DFT results

We ran HISS on PbFe4As10O22 (P-1) (-0.5% biaxial strain in the (001) plane) (remark: not the ground state) and found that its calculated bandgap is 3.21 eV. We ran rVV10 on Pb4Sb6S13 (P1) (at 1.5 GPa) and found that its volume per atom is 25.0 Å3/atom. In the lab, Pb4Sb6S13 (P1) at ambient pressure shows a volume of 25.01 Å³/atom (diffraction). When In₄GaN₅ (R3̄m) is calculated with HSE, the calculated smallest valence-to-conduction band gap at the same k-point is 1.306 eV. When Ga0.2In0.8N (alloy, P63mc) is measured, the band gap is 0.98 eV (film, 10 K, photoluminescence). When WTeO₆ (P3̄) is calculated with DFT-LDA (remark: doubtful), the harmonic average of the effective mass of holes over crystal directions is 8.762 m₀. We ran r2SCAN+D3(BJ)-ATM on C₆H₅NO₃ (P2₁/m) (at 1 GPa) and found that its calculated bandgap is 2.78 eV. When La₂Rh₂PdGa₃ (Amm2) is calculated with r²SCAN, the ρ_calc is 8.073 g/cm^3, the avg. NN distance rNN is 2.662 angstrom, the cell parameter a is 4.409 angstrom, the length of lattice vector b is 4.232 angstrom, the lattice parameter c is 17.62 angstrom and the average distance from the Ga site to its first coordination shell is 2.512 angstrom. When Fe₄Se₅ (Cmcm) is calculated with HSE (remark: not the ground state), the near-Fermi-level density of states (DOS, window half-width ≈ 0.4 eV) is 0.247 states/eV per atom and the spin polarisation in the vicinity of the Fermi level is 66.43 %. When Ti₆NbAl₅ (Cmmm) (+2.4% biaxial strain in the (010) plane) is calculated with r²SCAN, the near-Fermi-level density of states (DOS, window half-width ≈ 0.4 eV) is 0.816 states/eV per atom, the strain energy Es is 13.97 meV per atom and the average in-plane stress (tensile positive) is 5.410 GPa. We ran HSE on SrRu₂Pb₂ (I4/mmm) and found that its near-Fermi-level density of states (DOS, window half-width ≈ 0.2 eV) is 0.343 states/eV per atom. When LiZrIrSi (F-43m) is calculated with GGA-PBEsol, the ΔHf is -0.84 eV per atom. We ran r2SCAN+rVV10 on HfZrS2Se2 (Cm) and found that its calculated smallest valence-to-conduction band gap at the same k-point is 0.924 eV. When Ca₂AuO₂Cl (R3̄m) (-2% biaxial strain in the (0001) plane) is calculated with RS-DDH, the calculated bandgap is 4.62 eV. When C₄H₄AlI₃N₂ (P1̄) is calculated with rVV10 (remark: doubtful), the harmonic average of the effective mass of holes over crystal directions is 1.596 m₀. When Mo₂PtNiSi₂ (F4̄3m) is calculated with optPBE-vdW (remark: doubtful: it includes the strain energy of another functional's geometry), the ΔHf is 0.06 eV per atom. When SrPtGe₂ (R3̄m) is calculated with MACE-MPA-0 (machine-learned potential), the C44 is 32.34 GPa, the ν_VRH is 0.343, the longitudinal wave speed cL in a polycrystal is 3.531 km s⁻¹, the vt (polycrystal) is 1.726 km s⁻¹ and the elastic-constant Debye temperature TD is 205.1 K. We ran r2SCAN+D4 on Cs2KAg3O6 (C2/m) (remark: doubtful: it includes the strain energy of another functional's geometry) and found that its ΔHf is -0.75 eV per atom. When NiS2 (P63mc) is calculated with optB86b-vdW, the calculated bandgap is 0.00 eV. When NiS2 (pyrite, Pa-3) is measured, the band gap is 0.3 eV. When Al₂GaP₂As (I4mm) (+1.5% biaxial strain in the (110) plane) is calculated with GFN1-xTB (tight binding), the strain energy Es is 4.576 meV per atom and the average in-plane stress (tensile positive) is 2.606 GPa. We ran r²SCAN on Nb₃Co₃Al₂ (R32) and found that its volume per atom is 14.1 Å3/atom. We ran HSE on Pb₃Si₃N₈ (P6̄) (-0.8% biaxial strain in the (0001) plane) and found that its volume per atom is 13.5 Å3/atom. When SeF₆ (selenium(VI) fluoride) (Im3̄m) (at 6 GPa) is calculated with HSE06+D3, the cell parameter a is 5.616 angstrom, the ρ_calc is 3.619 g/cm^3, the avg. NN distance rNN is 1.684 angstrom and the average Se-site bond length (6 nearest neighbors) is 1.684 angstrom. We ran BEEF-vdW on Mn₂Co₂Ni₃ (Cmmm) (remark: not the ground state) and found that its net magnetization is 1.65 Bohr magnetons per atom. When CdSnSTe (P21/m) is calculated with PET-OMAD-S (machine-learned potential) (remark: without LO-TO splitting), the maximum zone-center phonon frequency (no LO-TO splitting) is 191 cm⁻¹. When SrTlO₆Br (P312) is calculated with HSE, the C44 is 31.92 GPa, the ν_VRH is 0.318, the longitudinal wave speed cL in a polycrystal is 4.759 km s⁻¹, the vt (polycrystal) is 2.460 km s⁻¹ and the elastic-constant Debye temperature TD is 336.0 K. We ran GGA-PBEsol on alpha-cristobalite silicon(IV) oxide (P4₁2₁2) and found that its electron effective mass m* is 0.54 m₀. As measured, SiO2 (amorphous) has an electron mass of 0.5 m_e (film, tunnelling effective mass, thermally grown thin oxide, Fowler-Nordheim tunnelling). We ran rVV10 on CaSb2RuO6 (R3) (-4.5% uniaxial strain along [0001]) and found that its net magnetization is 0.20 Bohr magnetons per atom. When Co8Fe4Si3Ge (Pm-3m) is calculated with r²SCAN, the volume per atom is 11.1 Å3/atom. We ran DFT-LDA on C₆H₄F₄Br₂P₂ (P1̄) and found that its ΔHf is -0.46 eV per atom. We ran r²SCAN on Ba₃ZnP₂O (P4/mmm) and found that its harmonic average of the effective mass of holes over crystal directions is 0.385 m₀. We ran HSE06+BSE on C₂H₁₂Ga₂N₂ (P2₁/c) (+0.75% shear strain between [001] and [010]) and found that its exciton binding energy (lowest direct state) is 1.280 eV, its spectral position of the lowest-energy bright exciton is 4.969 eV and its 589 nm refractive index with excitonic contributions included is 1.831. When Nb6CuP2 (P-62m) is calculated with HSE, the calculated bandgap is 0.00 eV. When FeCo2Ga (Fm-3m) (-0.8% biaxial strain in the (001) plane) is calculated with GGA-PBEsol, the near-Fermi-level density of states (DOS, window half-width ≈ 0.2 eV) is 0.296 states/eV per atom, the Fermi velocity averaged over the Fermi surface is 5.754 10⁵ m/s, the spin polarisation in the vicinity of the Fermi level is 45.80 %, the maximum site-projected spin moment is 2.715 Bohr magnetons, the strain energy Es is 1.161 meV per atom and the average in-plane stress (tensile positive) is -1.888 GPa.